Calculated properties

## willemite-II Si3N4, at a pressure of 15 GPa
PBEsol results
relative enthalpy ΔH vs. the P63/m polymorph: 7.110 meV/atom

## Ta2NbPN2 in Pm
MACE-MPA-0 (machine-learned potential) results
polycrystalline shear modulus in the Voigt-Reuss-Hill approximation: 40.34 GPa
E_VRH: 111.7 GPa
Voigt-Reuss-Hill Poisson ratio ν_VRH: 0.384
longitudinal sound speed in the polycrystalline material: 4.522 km s⁻¹
transverse sound velocity vt of the polycrystalline aggregate: 1.959 km s⁻¹
Debye temperature from elastic constants: 276.5 K

## AlN (aluminum nitride)
PET-OMat-S (machine-learned potential) results
polycrystalline shear modulus in the Voigt-Reuss-Hill approximation: 124.5 GPa
E_VRH: 306.5 GPa
stiffness matrix element C11: 376.0 GPa
stiffness matrix element C12: 125.0 GPa
stiffness matrix element C13: 85.89 GPa
stiffness matrix element C33: 366.7 GPa
lab value: shear modulus 126 GPa (ceramic, hot-pressed), Young's modulus 350 GPa (hexagonal, ceramic, approximate), C11 410 GPa (wurtzite, 300 K), C12 149 GPa (wurtzite, 298 K), C13 100 GPa, C33 387.6 GPa (wurtzite)

## CdVBiO6 (cadmium vanadium bismuth oxide) in No. 2
LDA results
hole effective mass (harmonic mean over directions): 1.471 mₑ

## pyrite-type ZnSe2 in No. 205, -3% uniaxial deformation along [110], cell otherwise fixed
PBEsol results
hole effective mass (harmonic mean over directions): 0.331 mₑ
elastic strain energy: 7.412 meV/atom
σ_uniaxial (tensile > 0): -3.887 GPa

## Ta2SnPbS4 (tantalum tin lead sulfide) in No. 187
PET-MAD-S 1.6 (machine-learned potential) results
V/N: 21.6 Å3/atom

## W-Re compound WRe in No. 65, under biaxial strain of -1% in the (100) plane
PBEsol results
V/N: 15.1 Å3/atom

## GaBAsSb in No. 160
revPBE results
remark: without LO-TO splitting
ω_max(Γ): 673 cm-1

## Ag2BiO3 in Pc, +3.38% shear strain between [100] and [010]
r2SCAN results
hole effective mass (harmonic mean over directions): 1.228 mₑ
elastic strain energy: 1.058 meV/atom
shear stress: 0.659 GPa

## ZnBa2TeO6 in No. 225, under biaxial strain of -2% in the (001) plane
BLYP results
conduction-band effective mass: 0.21 mₑ

## NiAs-type CrTe, under biaxial strain of -1% in the (0001) plane
LDA results
magnetic moment per atom: 1.72 μB per atom
lab value: unstrained CrTe (P63/mmc): saturation moment per atom 1.25 μB (0 K)

## GeSi2C3 in P3m1
rev-vdW-DF2 results
a-axis length: 2.776 Å
c-axis lattice parameter: 10.41 Å
crystal density: 3.941 g/cm^3
average nearest-neighbor distance: 1.834 Å

## Hf2TaGeO8 in Pmm2
SevenNet-l3i5 (machine-learned potential) results
V/N: 11.3 Å3/atom

## MnNiF4 (manganese nickel fluoride) in No. 65
PET-OMat-S (machine-learned potential) results
remark: without LO-TO splitting
ω_max(Γ): 484 cm-1

## LiBiO3 (lithium bismuth oxide) in No. 148
PW91 results
remark: doubtful: it includes the strain energy of another functional's geometry
formation energy: -1.15 eV atom⁻¹

## GeSbSe in No. 52
PBE+D3(BJ) results
formation energy: -0.09 eV atom⁻¹

## PbBeS2 (lead beryllium sulfide) in No. 166
PBE results
crystal density: 6.187 g/cm^3
average nearest-neighbor distance: 2.553 Å
a-axis length: 3.644 Å
c-axis lattice parameter: 19.62 Å
mean distance d_avg of the 6 nearest atoms from the Be site: 2.419 Å

## Fe2CrO4 (iron chromium oxide) in No. 74
MACE-MPA-0 (machine-learned potential) results
V/N: 11.4 Å3/atom

## Sb2SSeTe in No. 160
PET-OMAD-S+D3(BJ) (machine-learned potential) results
polycrystalline shear modulus in the Voigt-Reuss-Hill approximation: 21.73 GPa
E_VRH: 55.13 GPa
stiffness matrix element C11: 68.74 GPa
stiffness matrix element C12: 19.21 GPa
stiffness matrix element C13: 30.92 GPa
stiffness matrix element C33: 57.31 GPa

## Hf3V2N5 (hafnium vanadium nitride) in No. 71
PBEsol results
electronic density of states near the Fermi level (within about 0.2 eV): 0.536 states/eV per atom
near-EF spin polarization: 30.60 %
maximum spin magnetic moment on a single atom: 1.117 μB

## CuI in Fm-3m
r2SCAN+D3(BJ) results
remark: doubtful
electronic density of states near the Fermi level (within about 0.2 eV): 0.138 states/eV per atom

## WNb6C2N5 in No. 156, under biaxial strain of +1.5% in the (0001) plane
LAK results
electronic density of states near the Fermi level (within about 0.4 eV): 0.283 states/eV per atom

## PbSnS2 (lead tin sulfide) in No. 8, under biaxial strain of -1.5% in the (010) plane
PBEsol results
V/N: 24.2 Å3/atom

## CsAgO (cesium silver oxide) in No. 139, uniaxial [100] strain of +0.75%
PBEsol results
c-axis lattice parameter: 6.137 Å
crystal density: 5.390 g/cm^3
average nearest-neighbor distance: 2.341 Å
minimum distance from Cs to its nearest neighbors: 2.950 Å
maximum distance from Cs to its first-shell neighbors: 3.077 Å
average Poisson strain: -0.223 %
lab value: unstrained CsAgO (I4/mmm): a = 10.243, c = 6.168 Å (diffraction); unstrained CsAgO (KAgO type, I-4): density 5.26 g/cm³ (X-ray density)

## Sc2InAlN4 (scandium indium aluminum nitride) in No. 47, under biaxial strain of +0.75% in the (001) plane
PBE results
computed lowest direct band-gap energy E_dir: 0.923 eV

## CdBaOS in No. 63
LDA results
computed lowest direct band-gap energy E_dir: 1.433 eV

## Fe-Pt-Co compound FePt2Co in No. 47
PBEsol results
remark: without LO-TO splitting
ω_max(Γ): 238 cm-1

## MgSnS2 (magnesium tin sulfide), two-dimensional crystal
PBE results
remark: doubtful
conduction band minimum below the vacuum level: 4.64 eV

## BaSi6N8 in No. 44
PBEsol results
minimum optical phonon frequency ω_min at the Γ point (imaginary modes negative): 90.72 cm-1
direction-averaged optical dielectric constant: 4.815
long-wavelength index of refraction (isotropic average): 2.194

## Ga2InAlSb4 (gallium indium aluminum antimonide) in No. 156
LDA results
V/N: 29.2 Å3/atom

## ordered Hf0.625Zr0.375Si in No. 5
PBE results
electronic density of states near the Fermi level (within about 0.4 eV): 0.319 states/eV per atom

## PtS2 in P-3m1, +2% biaxial strain in the (0001) plane
LDA results
V/N: 16.5 Å3/atom
lab value: unstrained PtS2 (P-3m1): volume 18.26 Å³/atom (diffraction)